DFT results

AsCNb2 MAX phase / PBE / enthalpy of formation -0.67 eV atom⁻¹
rocksalt LuN / PBEsol / enthalpy of formation -1.93 eV atom⁻¹ [observed: formation enthalpy = -72.2 kcal/mol (NaCl type)]
La3Si2 (P4/mbm, tetragonal) / optB86b-vdW / enthalpy of formation -0.65 eV atom⁻¹
α-CoI2 (P-3m1, trigonal) / RPBE (remark: it relaxed far from the starting structure) / enthalpy of formation -0.03 eV atom⁻¹ [observed: formation enthalpy = -88.7 kJ/mol (298 K)]
Eu2O12W3 (C2/c, monoclinic) / r2SCAN+D3 / enthalpy of formation -2.66 eV atom⁻¹
Ca2AlNbO6 (P21/c) / PBE0 / enthalpy of formation -3.12 eV atom⁻¹
CdCl2 (R-3m, rhombohedral) / revPBE+D3 / enthalpy of formation -1.20 eV atom⁻¹ [observed: formation enthalpy = -394 kJ/mol]
BiCsGeS4 (P2_1/c, monoclinic) / r2SCAN0 / enthalpy of formation -0.79 eV atom⁻¹
L12 Pd3Y (Pm-3m, cubic) / r2SCAN / enthalpy of formation -0.89 eV atom⁻¹ [observed: formation enthalpy = -316 kJ/mol, or -0.819 eV per atom (give or take 0.067, by direct synthesis calorimetry)]
P2Se6Sn2 (P2_1/c, monoclinic) / PBE / enthalpy of formation -0.26 eV atom⁻¹
Dy3Ga5O12 (Ia-3d) / HSE06 / enthalpy of formation -2.68 eV atom⁻¹
Sr2InNbO6 (P21/c) / r2SCANh / enthalpy of formation -2.91 eV atom⁻¹
powellite (CaMoO4) / LDA / enthalpy of formation -2.85 eV atom⁻¹ [observed: formation enthalpy = -1546 kJ/mol, or -2.671 eV/atom (298 K, Kubaschewski's thermochemical tables)]
Cs3As (P63cm) / LAK / enthalpy of formation -0.38 eV atom⁻¹
rocksalt SY / LAK / enthalpy of formation -2.12 eV atom⁻¹
Gd5Si3 (P6_3/mcm, hexagonal) / vdW-DF2 / enthalpy of formation -0.55 eV atom⁻¹